First-principles data

chromium aluminum carbide MAX phase | PBEsol | B_0: 203 GPa; vs expt.: bulk modulus = 138 GPa (polycrystal, ultrasonic speeds of sound)